Computed values

According to r²SCAN+D4, SrCuO₆I [P312] (-0.75% strain applied along the [11̄00] axis) has a mean atomic volume of 13.5 A^3/atom.
When FeTe (P63/mmc) is measured, the volume is 17.67 Å³/atom (diffraction). According to AM05, FeTe [Fm-3m] (remark: not the ground state) has a mean atomic volume of 19.7 A^3/atom.
At the PET-MAD-S 1.6 (machine-learned potential) level, Pd₃Ag [Cmmm] shows a mean atomic volume of 15.5 A^3/atom.
According to r2SCAN meta-GGA, KNa₄CuO₂Se [P4/mmm] (+3% strain applied along the [001] axis) has a mean atomic volume of 21.1 A^3/atom.
According to r²SCAN-L, LaGa3Al2 [P-3m1] has a mean atomic volume of 20.0 A^3/atom.
According to r2SCAN meta-GGA, Y2Co2RhGe [C2/m] has a mean atomic volume of 16.2 A^3/atom.
At the GGA-PBEsol level, V₂Ir₃Al [P4/mmm] shows a mean atomic volume of 13.5 A^3/atom.
Experimentally, Se (P21/c) at ambient pressure has a volume of 30.13 Å³/atom (diffraction). According to PET-OMat-S+D3(BJ) (machine-learned potential), Se [C2/m] (at a pressure of 1 GPa) has a mean atomic volume of 25.6 A^3/atom.
According to EAM (force field), Cu₄Pt [C2/m] has a mean atomic volume of 11.7 A^3/atom.
At the MS-PBEl level, IrCu₂Al [F4̄3m] shows a mean atomic volume of 12.7 A^3/atom.
At the PET-OMat-S (machine-learned potential) level, LuCd [R3̄m] shows a mean atomic volume of 24.8 A^3/atom.
At the r2SCAN meta-GGA level, Pb3SnSeTe3 [P4/mmm] shows a mean atomic volume of 33.0 A^3/atom.
According to r²SCAN+D3(BJ), H3SBr [R3m] (remark: doubtful: it relaxed to a cell whose proportions differ from the given one's by over 8%) has a mean atomic volume of 15.0 A^3/atom.
According to r2SCAN meta-GGA, In₃Ga₂P₄As [Imm2] ((001)-plane biaxial strain: -1.5%) has a mean atomic volume of 23.6 A^3/atom.
According to HSE06 hybrid DFT, Be₂Hg₄TeSe₅ [Cm] has a mean atomic volume of 25.4 A^3/atom.
According to r²SCAN+D3(BJ)-ATM, double perovskite Sr₂AlNbO₆ (+0.8% strain applied along the [110] axis) has a mean atomic volume of 11.8 A^3/atom.